First-principles data

SrMnCdP (space group P4/nmm) (on the lattice of SrMnZnP) was studied in DFT (PBEsol), where its net moment equals 0.33 μB/atom.
Within hybrid DFT (HSE06), NaMnSb2 (space group No. 129) is found to have a net moment of 0.00 μB/atom.
CrNi6Ge (space group P4/mmm) was studied in DFT (PBEsol), where its net moment equals 0.23 μB/atom.
Within DFT (r2SCAN), B2 TiAu (space group No. 221) (pressurized to 2.5 GPa) (remark: doubtful) is found to have a net moment of 0.55 μB/atom.
Within DFT (PBEsol), Fe3Pd5 (space group No. 123) is found to have a net moment of 1.33 μB/atom.
LiMnBi (space group P4/nmm) was studied in hybrid DFT (HSE06) (remark: not the ground state), where its net moment equals 1.65 μB/atom.
α-oxygen (O) (C2/c symmetry prior to optimization) was studied in DFT (LDA), where its net moment equals 1.00 μB/atom.
Within DFT (PBEsol), CoFe (space group Cmme) (+3.38% shear strain between [010] and [100]) is found to have a net moment of 2.09 μB/atom. Experimentally, unstrained CoFe (phase not stated) has a saturation moment per atom of 2.4 μB (293 K).
Within rVV10+SOC, Fe3SnTe2 (space group No. 194) is found to have a net moment of 1.09 μB/atom.
Within MS-B86bl, InNi5 (space group No. 189) is found to have a net moment of 0.33 μB/atom.
Within DFT (r2SCAN), W2MnRu3 (space group No. 123) (remark: not the ground state; doubtful) is found to have a net moment of 0.36 μB/atom.
Within DFT (PBEsol), MnAg3 (space group No. 123) is found to have a net moment of 0.00 μB/atom.
CoAu3 (space group No. 221) (at the lattice parameters of CoPt3) was studied in MN15-L (remark: doubtful), where its net moment equals 0.51 μB/atom.
Within DFT (r2SCAN), lanthanum pentanickel (LaNi5) (space group No. 191) (at the lattice parameters of PuNi5) is found to have a net moment of 0.28 μB/atom.
Within DFT (r2SCAN), Co8InGeAl6 (space group No. 69) is found to have a net moment of 0.20 μB/atom.
Within DFT (PBEsol), NiGaSn2O6 (space group No. 146) is found to have a net moment of 0.14 μB/atom.
lithium hexafluoromolybdate(IV) (Li2MoF6) (space group No. 149) ((0001) plane strained biaxially by -1%) was studied in OFR2, where its net moment equals 0.22 μB/atom.
Within hybrid DFT (HSE06), NiAu2 (space group No. 12) (pressurized to 16 GPa) (remark: doubtful: the cell isn't fully relaxed) is found to have a net moment of 0.31 μB/atom.
Within MS1, SrFeBi2O6 (space group No. 146) ([0001] axis strained by +3%, remaining dimensions unchanged) is found to have a net moment of 0.40 μB/atom.
Within WC, CuHgF5 (space group No. 12) is found to have a net moment of 0.15 μB/atom.
TiOsFeAl (space group No. 216) ((001) biaxial strain, ε_∥ = +3.6%, ε_⊥ = 0) was studied in DFT (r2SCAN) (remark: doubtful: the cells may be in different spin or electronic states, so their differences needn't come from the stated change), where its net moment equals 0.41 μB/atom.
EuMg5 (space group No. 191) was studied in DFT (PBEsol), where its net moment equals 1.20 μB/atom.
VPt3 (space group No. 194) (↑↓↑↓ spin stacking of (0001) planes) was studied in PBEsol+SOC, where its net moment equals 0.00 μB/atom. Measurements on VPt3 (Pm-3m) find a saturation moment per atom of 0.025 μB (4.2 K, high-field magnetization to 150 kOe).
Within hybrid DFT (HSE06), Ti2CrMo (space group No. 123) is found to have a net moment of 0.76 μB/atom.